compound & space group & system & expt. & theory & remark & result \\
\hline
rock-salt UO & - & - & - & r2SCANh & - & energy of formation -2.7 eV per atom \\
Th$_{3}$N$_{4}$ & R$\bar{3}$m, #166 & - & volume = 16.94 Å³/atom (diffraction) & LAK & - & volume 18 Å³ per atom \\
K$_{2}$CuNbS$_{4}$ & Fddd, #70 & - & - & B3LYP & - & calculated band gap 3.4 eV \\
Cs$_{2}$AgSbCl$_{6}$ double perovskite & - & r2SCAN+rVV10 optimized structure & - & an optimally tuned hybrid with spin-orbit coupling & - & calculated least direct gap 4.11 eV \\
Ge-I & - & r²SCAN-relaxed geometry & - & HISS & - & calculated band gap 1.0 eV \\
mullite-type Bi$_{2}$Fe$_{4}$O$_{9}$ & - & - & - & revPBE+D3 & D3 may have made this false; in its own antiferromagnetic order & net moment 0.0 μB per atom \\
zircon-type TmPO$_{4}$ & - & - & - & RPBE & the highest polar mode's & TO phonon at Γ 998 cm⁻¹ \\
hexagonal PtPb & - & - & a = 4.26 Å (NiAs type) & r2SCAN0 & - & lattice constant a 4.270 Å; lattice constant c 5.479 Å \\
Ru2 Si2 U1 & I4/mmm, #139 & - & highest zone-centre phonon = 434 cm⁻¹ (body-centred tetragonal, single crystal, 300 K, Raman scattering) & r2SCAN+D3 & without LO-TO splitting & top optical phonon 432 cm⁻¹ \\
Bi$_{2}$I$_{4}$O$_{13}$ & P2$_{1}$2$_{1}$2$_{1}$, #19 & - & volume = 15.62 Å³/atom (163 K, diffraction) & BLYP & - & volume 18 Å³ per atom \\
NdN & Fm-3m & - & a = 5.15 Å (NaCl type) & DFT-PBE & - & lattice constant a 5.167 Å \\
alpha-BeH2 & Ibam & - & volume = 8.09 Å³/atom (diffraction) & DFT (LDA) & - & volume 7 Å³ per atom \\
Ni3V2O8 & Cmce & - & band gap = 2.35 eV (Kagome staircase, commensurate antiferromagnetic state, single crystal, 1.6 K, optical absorption) & vdW-DF2 & - & calculated band gap 1.1 eV \\
Nb & Im$\bar{3}$m, #229 & - & C44 = 28.2 GPa (single crystal) & rev-vdW-DF2 & - & elastic constant C33 248 GPa; elastic constant C44 13.1 GPa; elastic constant C66 13.1 GPa \\
fluorapatite (Ca$_{5}$(PO$_{4}$)$_{3}$F) & - & - & a = 9.367, c = 6.882 Å (fluorapatite, powder) & r2SCAN0 & - & lattice constant a 9.328 Å; lattice constant c 6.842 Å \\
NaCeP$_{2}$Se$_{6}$ & P2$_{1}$/c, #14 & - & - & r2SCAN+D4 & - & net moment 0.1 μB per atom \\
HoVO$_{4}$ & I4$_{1}$/amd, #141 & - & band gap = 3.79 eV (optical absorption) & hybrid DFT (HSE06) & 4f levels left out & calculated least direct gap 4.58 eV \\
InNbO$_{4}$ & P2/c, #13 & - & - & hybrid DFT (HSE06) & - & calculated least direct gap 5.03 eV \\
cubic KTaO$_{3}$ & - & - & Debye temperature = 311 K (single crystal) & r2SCAN0 & - & Debye temperature 641 K \\
KNb$_{3}$O$_{8}$ & Cmcm, #63 & - & a = 3.799, b = 21.16, c = 8.903 Å (diffraction, on the paper's own axes) & r2SCAN+D4 & - & lattice constant a 3.792 Å; lattice constant b 21.257 Å; lattice constant c 8.927 Å \\
spinel Na$_{2}$WO$_{4}$ & - & - & static permittivity = 5.7 (ceramic, microwave frequency, cold sintered, optimized sintering and heat treatment) & BLYP & - & static permittivity 7 \\
WCl4 & C2/m & - & - & optB88-vdW & - & net moment 0.0 μB per atom \\
Rb$_{3}$Ta$_{2}$AsS$_{11}$ & Cc, #9 & - & volume = 25.67 Å³/atom (100 K, diffraction) & DFT (r2SCAN) & - & volume 27 Å³ per atom \\
ferroelectric NaNO$_{2}$ & - & - & bulk modulus = 21.9 GPa (single crystal, X-ray diffraction in a diamond anvil cell) & rVV10, Reuss's bound, as under hydrostatic pressure & - & bulk modulus 30 GPa \\